Simulation summary

We ran DFT (LDA) on tetragonal In1 Sb1 Sn2 (#122) and found that its density of states within about 0.2 eV of the Fermi energy is 0.071 states/eV per atom.
Measurements on undoped Cu2ZnSiTe4 (stannite, I-42m) find a band gap of 1.47 eV (300 K, direct). When a nickel-on-zinc substitution (Ni_Zn) in stannite Cu₂ZnSiTe₄ (1 out of 4) is calculated with SOGGA11-X, the computed largest Eg near the Fermi energy is 1.219 eV, the computed E_LUMO − E_HOMO is 0.000 eV, the total spin moment per cell is 2 Bohr magnetons and the largest on-site spin moment is 1.121 Bohr magnetons.
We ran DFT-HSE06 on a cesium-on-potassium substitution (Cs_K) in monoclinic F2 K2 O5 P2 (#15) (1 out of 8) and found that its cell parameter a is 13.14 Å, its b lattice parameter is 7.938 Å, its lattice constant c is 7.375 Å, its average bond length at the dopant site (7 nearest neighbors) is 3.078 Å and its change in average atomic volume is 4.383 %.
We ran DFT-HSE06 on a neutral aluminum-on-phosphorus antisite defect (Al_P) (next to 2 Al and 2 Ga) in tetragonal ordered Ga₀.₈Al₀.₂P₀.₈As₀.₂ (#119) (50 atoms/cell) and found that its computed largest Eg near the Fermi energy is 0.710 eV, its computed E_LUMO − E_HOMO is 0.506 eV, its total spin moment per cell is 2 Bohr magnetons and its largest on-site spin moment is 0.292 Bohr magnetons.
We ran SevenNet-l3i5 (machine-learned potential) on a (001) slab of orthorhombic Ge1 Ir1 Ti1 (#62) (11.0 Å slab) and found that its surface formation energy is 1.49 J/m².
When a ruthenium-on-iron substitution (Ru_Fe) in hexagonal Fe1 S6 Ta3 (#182) (1 out of 4) is calculated with DFT-PBEsol, the ΔE_sub is 0.18 eV.
We ran DFT-r2SCAN on monoclinic ordered CdS₀.₂Te₀.₂Se₀.₆ (#8) and found that its cell volume per atom is 23.6 A^3/atom.
We ran rVV10 on a germanium-on-arsenic substitution (Ge_As) in monoclinic arsenic trioxide (#5) (1 out of 12) and found that its total spin moment per cell is 1 Bohr magnetons and its largest on-site spin moment is 0.131 Bohr magnetons.
We ran SevenNet-0 (machine-learned potential) on tetragonal Cu1 Ge1 Ti1 (#139) and found that its lowest zone-centre optic mode frequency (negative when imaginary) is 57.23 cm⁻¹.
We ran PET-MAD-S 1.6 (machine-learned potential) on a (101̄0) slab of trigonal Br6 Li1 Rb2 Rh1 (#164) (12.6 Å slab) and found that its surface formation energy is 0.13 J/m².
We ran DFT (LDA) on a film, in (110) orientation, of Bi1 Ca1 Pd1 (thickness of about 7 Å, with substitution of the outermost Ca by La) and found that its density of states within about 0.2 eV of the Fermi energy is 0.707 states/eV per atom.
When a neutral arsenic-on-gallium antisite defect (As_Ga) (site 2 of 3) in triclinic As4 B1 Ga3 (#1) (32 atoms per supercell, pure elements as reference) is calculated with DFT-PBEsol, the E_form is 2.14 eV.
In experiments on undoped MgTe (phase not stated), the band gap is 3.5 eV (approximate). When neutral fluorine at an interstitial site (Fᵢ) in rhombohedral magnesium telluride (#166) (28 atoms/cell) is calculated with DSH (remark: doubtful: the k-mesh, or the interpolation on it, may be too coarse), the computed largest Eg near the Fermi energy is 2.584 eV.
We ran DFT (LDA) on a (110) slab of cubic Al1 Ni1 Rh2 (#225) (10.4 Å slab) and found that its computed band gap Eg is 0.00 eV.
We ran r2SCAN+SOC on a neutral bismuth interstitial (Biᵢ) in monoclinic As2 Bi1 Se1 Y4 (#10) (32 atoms/cell) and found that its density of states within about 0.4 eV of the Fermi energy is 0.262 states/eV per atom.
When SnGePbSi5 (Cm) is calculated with DFT (LDA), the density of states within about 0.4 eV of the Fermi energy is 0.098 states/eV per atom.
We ran DFT-PBEsol on K substituting for Ba in BaZrO3 (Imma) (1 in 8) and found that its cell parameter a is 5.910 Å, its b lattice parameter is 8.357 Å, its lattice constant c is 5.911 Å, its average bond length at the dopant site (12 nearest neighbors) is 3.019 Å and its change in average atomic volume is 0.146 %.
We ran r2SCAN+D3(BJ) on a neutral vacancy on the indium sublattice (V_In) (site 1 of 4) in rhombohedral ordered In₀.₅Al₀.₅P₀.₁₂₅As₀.₈₇₅ (#160) (48 atoms/cell) and found that its largest on-site spin moment is 0.415 Bohr magnetons.
When a neutral Ni vacancy (site 1 of 3) in La2Ni4GeSi3 (P-4m2) (30-atom cell, from the pure elements) is calculated with AM05 (remark: doubtful: it includes the strain energy of another functional's geometry), the E_form is 1.86 eV.
When monoclinic Cl2 Pt1 S2 (#12) is calculated with SevenNet-l3i5+D3(BJ) (machine-learned potential) (remark: doubtful: it relaxed to a cell whose proportions differ from the given one's by over 8%), the polycrystalline shear modulus in the Voigt-Reuss-Hill approximation is 15.61 GPa, the E_VRH is 40.35 GPa and the Voigt-Reuss-Hill Poisson ratio ν_VRH is 0.292.
When Cd2HgS3 (Cm) is calculated with DFT-HSE06, the computed largest Eg near the Fermi energy is 1.452 eV and the computed E_LUMO − E_HOMO is 1.452 eV.
We ran DFT-r2SCAN on Ag substituting for Pt (site 3 of 3) in IrPt3Si4 (Pm) (16.7% Ag) and found that its density of states within about 0.4 eV of the Fermi energy is 0.223 states/eV per atom.
We ran TASK on a sulfur-on-selenium substitution (S_Se) (3-fold site) in orthorhombic Sc1 Se5 (#63) (1 out of 30) (remark: doubtful: the cells may differ in a second way, such as a distortion that only some of them made, so their differences needn't come from the stated change) and found that its density of states within about 0.4 eV of the Fermi energy is 0.412 states/eV per atom.
When a (110) slab of tetragonal In1 Rh5 Sc4 (#123) (6.8 Å slab) is calculated with DFT-HSE06 (remark: doubtful: the k-mesh, or the interpolation on it, may be too coarse), the work function is 4.13 eV.
When a (100) slab of tetragonal P1 Sc5 Se4 (#87) (17.0 Å slab) is calculated with DFT-r2SCAN, the surface formation energy is 0.95 J/m².
When the (001) surface of SrRu2Ge2 (Fddd) (9.7 Å film) is calculated with DFT-r2SCAN, the nearest-neighbor distance averaged over all atoms is 2.538 Å, the z_max − z_min of the slab's atomic positions is 9.027 Å and the min. internuclear distance is 2.316 Å.
In experiments on undoped CdP2 (P43212), the band gap is 2.02 eV (single crystal, 293 K). We ran DFT-HSE06 on a gold-on-cadmium substitution (Au_Cd) in α-cadmium diphosphide (dopant: Au, 25%) and found that its computed largest Eg near the Fermi energy is 1.576 eV and its computed E_LUMO − E_HOMO is 0.000 eV.
We ran DFT-r2SCAN on a lead-on-aluminum substitution (Pb_Al) in chalcopyrite silver aluminum selenide (1 out of 10) and found that its cell parameter a is 6.013 Å, its lattice constant c is 11.15 Å, its average bond length at the dopant site (4 nearest neighbors) is 2.797 Å and its change in average atomic volume is 2.376 %.
When a chlorine-on-oxygen substitution (Cl_O) (next to 1 Hf and 2 Sn) in orthorhombic ordered HfSn₀.₅Ge₀.₅O₄ (#47) (1 out of 24) is calculated with DFT-HSE06, the computed largest Eg near the Fermi energy is 3.088 eV and the computed E_LUMO − E_HOMO is 0.000 eV.
We ran DFT-r2SCAN on Si substituting for Al (4-fold site) in Hf2Zr2Al2C5 (Cm) (1 in 6) and found that its density of states within about 0.4 eV of the Fermi energy is 0.250 states/eV per atom.
When a neutral vacancy on the tantalum sublattice (V_Ta) in orthorhombic La2 N3 O1 Ta1 (#71) (35 atoms/cell) is calculated with DFT-HSE06, the computed largest Eg near the Fermi energy is 0.562 eV, the computed E_LUMO − E_HOMO is 0.152 eV, the total spin moment per cell is 1 Bohr magnetons and the largest on-site spin moment is 0.749 Bohr magnetons.
We ran DFT-r2SCAN on a zirconium-on-niobium substitution (Zr_Nb) (site 1 of 2) in hexagonal Co1 Nb3 S6 (#182) (1 out of 12) (remark: doubtful: a missing or small moment may come from starting with too little spin, or none) and found that its cell parameter a is 5.787 Å and its lattice constant c is 11.67 Å.